Computed values

gallium ferrite (FeGaO₃) (P6₃/mmc, #194); PBEsol+SOC (remark: not the ground state); total magnetic moment per atom 1.0 μB per atom [experimental value: FeGaO3 (orthorhombic Pc2_1n, Pna21): saturation moment per atom = 0.09 μB (ceramic, 5 K, vibrating sample magnetometry)]
Cr2InGaO6 (Pm), on the lattice of Mo2InGaO6; BEEF-vdW; total magnetic moment per atom 0.6 μB per atom
CoSr2I6 (C2/m); SCAN+rVV10; total magnetic moment per atom 0.3 μB per atom
Sn₃CoMn₂ (Cmmm, #65); LDA (VWN) (remark: doubtful: the result may owe much to the strain of another method's geometry); total magnetic moment per atom 0.9 μB per atom
TiCoIrAl (Pmmm), on the lattice of TiCoNiAl; r²SCAN; total magnetic moment per atom 0.2 μB per atom
Ni₄FeMn (Pmmm, #47); r2SCAN+rVV10; total magnetic moment per atom 1.5 μB per atom
ZnMnGe (I4/mmm, #139); HSE12s; total magnetic moment per atom 1.3 μB per atom
CuAgF₆ (P312, #149); r²SCAN; total magnetic moment per atom 0.0 μB per atom
Co₂MnCrTa₂ (C2/m, #12); r²SCAN (remark: doubtful: the cells may be in different spin or electronic states, so their differences needn't come from the stated change); total magnetic moment per atom 0.2 μB per atom
Co₂TiSc (I4/mmm, #139); r²SCAN (remark: doubtful); total magnetic moment per atom 0.3 μB per atom
Ni₃Co (R3̄m, #166), +0.8% isotropic strain within the (0001) plane; MS-PBEl; total magnetic moment per atom 1.0 μB per atom [experimental value: unstrained Ni3Co (Fm-3m): saturation moment per atom = 0.9 μB (extrapolated to 0 K and infinite field, magnetic induction)]
ScGd₃O (Pm3̄m, #221), pressure: 6 GPa; HSE (remark: not the ground state); total magnetic moment per atom 4.7 μB per atom
IrRuMoO₆ (P3m1, #156), +1% isotropic strain within the (0001) plane; revTPSS; total magnetic moment per atom 0.2 μB per atom
Fe₂LaSi (C2/m, #12); r2SCAN+rVV10; total magnetic moment per atom 0.9 μB per atom
CrSb2 (I4/mcm); OFR2; total magnetic moment per atom 0.7 μB per atom [experimental value: saturation moment per atom = 0.4 μB (saturation moment)]
dicobalt silicide (Co₂Si) (P6̄2m, #189); BEEF-vdW; total magnetic moment per atom 0.6 μB per atom
AuAg₂MnS₄ (I4̄2m, #121), ε_biax = +1% in the (001) plane, all other strains zero; GGA-PBEsol; total magnetic moment per atom 0.2 μB per atom
BaSrCaFeO5 (Imm2); GGA-PBEsol (remark: doubtful: the k-mesh, or the interpolation on it, may be too coarse); total magnetic moment per atom 0.3 μB per atom
FeMn₂Si (F4̄3m, #216); PBEsol+SOC (remark: not the ground state; doubtful); total magnetic moment per atom 0.5 μB per atom
CoFeCrSi (F4̄3m, #216); HISS; total magnetic moment per atom 1.6 μB per atom [experimental value: CoFeCrSi (alloy, Fm-3m): saturation moment per atom = 0.705 μB (saturation magnetization)]
MnCo (Pm3̄m, #221); GGA-PBEsol; total magnetic moment per atom 2.0 μB per atom
SrCuF4 (I4/mcm); r2SCAN+D3(BJ); total magnetic moment per atom 0.2 μB per atom
B2 TiCu (Pm-3m), on the lattice of TiRu; WC; total magnetic moment per atom 0.4 μB per atom
GaInMo₂O₆ (Pm, #6); rev-vdW-DF2+U; total magnetic moment per atom 0.4 μB per atom
Cd₂TaTi (P4/mmm, #123); SCAN+rVV10; total magnetic moment per atom 0.3 μB per atom
hexagonal close-packed nickel; BLYP; total magnetic moment per atom 0.6 μB per atom [experimental value: Ni (fcc, Fm-3m): saturation moment per atom = 0.604 μB]
Al₃Co₄Ge (P4/mmm, #123), -3% isotropic strain within the (001) plane; BEEF-vdW; total magnetic moment per atom 0.2 μB per atom
MnSr₂O₃ (Immm, #71); DFT-LDA; total magnetic moment per atom 0.6 μB per atom
RuCo₂Si₂ (I4/mmm, #139), ε_biax = +2% in the (001) plane, all other strains zero; r2SCAN+SOC; total magnetic moment per atom 0.4 μB per atom
Zn₄MnZr (F4̄3m, #216); GGA-PBEsol; total magnetic moment per atom 0.2 μB per atom
AlCo₂Ta (Fm3̄m, #225); r2SCAN+SOC; total magnetic moment per atom 0.5 μB per atom [experimental value: saturation moment per atom = 0.375 μB (L2_1)]
Ni₄Pt₃MnFe (Imm2, #44); HSE; total magnetic moment per atom 1.3 μB per atom